| Compound | Symmetry | System | Functional | Remark | Result | measured |
|---|---|---|---|---|---|---|
| PtPd$_3$Ti$_4$ | Fmm2 | - | r2SCAN meta-GGA | - | average DOS within approximately ±0.4 eV of the Fermi level 1.022 states/eV per atom; ΔE$_{mix}$ vs. Pmma TiPt and Pmma TiPd -8.929 meV/atom | - |
| Ta$_2$S | - | vanadium substituting for tantalum (13-fold site) in a sheet, 25% V | PBEsol+SOC | doubtful: the moment doesn't fit the electron count, so bands are partly filled on this k-mesh | net spin magnetization integrated over the cell 0.779 Bohr magnetons; largest atomic spin magnetic moment 0.678 Bohr magnetons; maximum absolute site-resolved orbital moment m$_{orb}$ 0.012 Bohr magnetons | - |
| In$_3$Pt$_2$La$_3$ | P-62m | (10-10) facet, 13.5 Å film | AM05 | - | average DOS within approximately ±0.2 eV of the Fermi level 0.688 states/eV per atom | - |
| Mo$_2$SSe$_2$Te | Cm | 2D slab, 4 layers | rVV10 | - | cleaving energy 0.49 J m⁻² | - |
| Zn$_2$Ag$_2$CaBa | P-3m1 | (11-20) facet, 9.3 Å film | HSEsol+SOC | - | calculated energy band gap 0.00 eV | - |
| Pd$_2$V | Immm | (100) facet, 4.0 Å film | SevenNet-0 (machine-learned potential) | - | surface energy per unit area 1.96 J m⁻² | - |
| NiPt$_2$ | I4$_1$/amd | (001) facet, 22.8 Å film | vdW-DF-C09 | - | calculated energy band gap 0.00 eV | - |
| Sb$_6$S$_3$Se$_2$Te$_4$ | Cm | 2D slab, 2 layers | PBEsol+D3(BJ) | doubtful | conduction band minimum below the vacuum level 4.32 eV | - |
| Mg$_2$CaP$_2$O$_8$ | P-3 | (10-11) facet, 11.5 Å film | HISS | doubtful: it includes the strain energy of another functional's geometry | surface energy per unit area 0.58 J m⁻² | - |
| IrSb | P6$_3$/mmc | (11-20) facet, 10.0 Å film | HSE06 hybrid DFT | - | calculated energy band gap 0.00 eV | - |
| RaCd2Sb2 | P-3m1 | - | DFT (PBEsol) | - | lowest Γ-point phonon frequency excluding acoustic modes (imaginary reported as negative) 37.21 1/cm | - |
| Pt$_4$CoV$_5$ | P4/mmm | (110) facet, 3.8 Å film | DFT (PBEsol) | - | calculated energy band gap 0.00 eV | - |
| L10 IrV | P4/mmm | (101) facet, 17.4 Å film | HSE06 hybrid DFT | - | calculated energy band gap 0.00 eV | - |
| Ag$_2$Au$_5$Pd$_2$ | C2/m | - | r2SCAN meta-GGA | - | E$_f$ -0.11 eV/atom | - |
| Hg$_2$Ca$_3$As$_4$ | C2/m | - | r2SCAN+SOC | doubtful: it includes the strain energy of another functional's geometry | E$_f$ -0.87 eV/atom | - |
| RhIr$_4$Y$_2$B$_4$ | Fmmm | - | DFT (PBEsol) | - | E$_f$ -0.75 eV/atom | - |
| GaMgPd$_4$Y$_6$ | I4/mmm | - | DFT (PBEsol) | - | incompressibility 75 GPa | - |
| cubic perovskite rubidium magnesium trichloride | - | neutral Mg$_{i}$ defect, 40-atom cell | HSE06 hybrid DFT | - | calculated largest gap near E$_F$ 4.309 eV; calculated energy gap between occupied and unoccupied states 1.097 eV | - |
| In$_2$NiPd$_9$ | P4/mmm | Cu$_{Pd}$ defect (site 3 of 4), 1 in 18 | r2SCAN meta-GGA | - | average DOS within approximately ±0.4 eV of the Fermi level 0.789 states/eV per atom | - |
| stannite-type copper zinc tin selenide | - | - | LC-ωPBE | doubtful | calculated largest gap near E$_F$ 5.453 eV | Cu2ZnSnSe4 (kesterite, I-4): band gap = 1.0 eV (approximate value) |
| pyrite platinum dinitride | - | vanadium substituting for platinum, 1 in 8 | DFT (PBEsol) | doubtful: the moment doesn't fit the electron count, so bands are partly filled on this k-mesh | calculated energy gap between occupied and unoccupied states 0.000 eV | - |
| PdKCsH$_4$ | I-4m2 | - | HSE06 hybrid DFT | - | mean atomic volume 22.6 Å3/atom | - |
| Ni$_2$HfSi$_2$ | I4/mmm | Li$_{Si}$ defect, 10% Li | r2SCAN meta-GGA | - | lattice parameter a 3.726 Å; unit-cell edge length c 9.597 Å; ⟨d$_{NN}$⟩ (dopant site, 5-fold coordination) 2.256 Å; atomic volume change ΔΩ/Ω$_0$ -0.169 % | - |
| LaNa$_3$Cl$_6$ | R-3 | (11-20) facet, 3.5 Å film | HISS | - | calculated energy band gap 6.27 eV | - |
| PtPd$_2$Ge$_2$ | Cmc2$_1$ | (100) facet, 7.6 Å film | r2SCAN meta-GGA | - | average nearest-neighbour interatomic distance 2.439 Å; z$_{max}$ − z$_{min}$ of the slab's atomic positions 5.921 Å; minimum interatomic distance 2.410 Å | - |
| Ga$_2$Hf$_5$Sb | Fmmm | neutral Sb$_{Ga}$ defect, 32-atom cell, from the pure elements | r2SCAN meta-GGA | - | formation enthalpy -0.24 eV | - |
| Au$_2$PdMg$_8$ | Immm | - | r2SCAN meta-GGA | - | lattice parameter a 4.475 Å; cell length b 7.481 Å; unit-cell edge length c 12.53 Å | - |
| W$_3$TiN$_4$ | Imm2 | neutral V$_{W}$ defect (site 1 of 2), 32-atom cell | optB88-vdW | - | average DOS within approximately ±0.4 eV of the Fermi level 0.257 states/eV per atom | - |
| NiTaTe$_2$ | Pmna | - | r2SCAN+rVV10 | - | calculated energy band gap 0.00 eV | - |
| CoPbO6At | P312 | neutral interstitial H atom (H_i), cell size N_atoms = 27 | HSE06 hybrid DFT | doubtful: differences from other cells or methods may come from unequal k-meshes, smearings or other settings | largest atomic spin magnetic moment 0.360 Bohr magnetons | - |
| trirutile-type magnesium ditantalate | - | Cd$_{Ta}$ defect, 1 in 8 | PBEsol+SOC | doubtful: the moment doesn't fit the electron count, so bands are partly filled on this k-mesh | net spin magnetization integrated over the cell 2.026 Bohr magnetons; largest atomic spin magnetic moment 0.251 Bohr magnetons; maximum absolute site-resolved orbital moment m$_{orb}$ 0.019 Bohr magnetons | - |
| ilmenite-type zinc tin trioxide | - | W$_{Zn}$ defect, 1 in 8 | GW (G0W0 from r2SCAN) | - | calculated largest gap near E$_F$ 1.843 eV; calculated energy gap between occupied and unoccupied states 1.051 eV | undoped ZnSnO3 (R-3): band gap = 3.7 eV (powder, optical absorption) |